[PET-OMat-S (machine-learned potential)] Sc2Co2Al (Immm) (remark: without LO-TO splitting): highest optical phonon frequency at Γ = 348 cm⁻¹
[HSE06+D3] C16H10HgN4S4 (C2), at 2 GPa: calculated Eg (direct) = 3.357 eV
[SOGGA11] TiNb3S8 (P-3m1): calculated Eg = 0.0 eV
[r²SCAN+rVV10] Zr3TaSe8 (R-3m): electronic DOS in a window of about ±0.4 eV centered on the Fermi energy = 0.319 states/eV per atom
[vdW-DF3-opt1] C12H6Se6 (C2/c): conduction-band effective mass = 2.45 m_0
[CHGNet 0.3.0 (machine-learned potential)] UFe3B2 (P6/mmm), +4.5% biaxial strain in the (0001) plane: V/N = 11 Å3/atom [experiment: unstrained UFe3B2 (P6/mmm): volume = 11.04 Å³/atom (diffraction)]
[r²SCAN50] Ga2Al2NAs3 (P-4m2): calculated Eg (direct) = 3.475 eV
[r²SCAN] YWAs3 (P21/m): cell length a = 7.365 angstrom, lattice constant b = 4.277 angstrom, lattice parameter c = 10.06 angstrom, calculated density = 5.482 g/cm³, average nearest-neighbour interatomic distance = 2.497 angstrom, β (conventional cell) = 108.0 deg
[r²SCAN] Ta6FeBi2 (P-62m): V/N = 19 Å3/atom
[r²SCAN] Gd2TaNbO8 (P2): net magnetic moment μ = 1.2 Bohr magnetons per atom
[r²SCAN+SOC] Rh4Cu2In2BC (I4/mmm), +4.5% shear strain between [110] and [001]: calculated Eg = 0.0 eV
[r²SCAN] SnInO4 (I-4m2), -2.4% biaxial strain in the (110) plane: cell length a = 4.083 angstrom, lattice parameter c = 10.22 angstrom, calculated density = 5.810 g/cm³, average nearest-neighbour interatomic distance = 2.056 angstrom, shortest In nearest-neighbour distance = 2.107 angstrom, maximum distance from In to its first-shell neighbors = 2.225 angstrom
[r²SCAN] CH3N3O2S (P-1) (remark: doubtful: it includes the strain energy of another functional's geometry): formation energy from the elements = -0.2 eV atom⁻¹
[r²SCAN] TiWNi2Si2 (P21/m), at 10 GPa: maximum distance from W to its first-shell neighbors = 3.180 angstrom, ΔV/V0 = -4.032 %
[GGA-PBEsol] Si4NbC3N2 (R-3m): V/N = 9 Å3/atom
[EV93] BaCaAl4Se4Te4 (C222): calculated Eg (direct) = 2.708 eV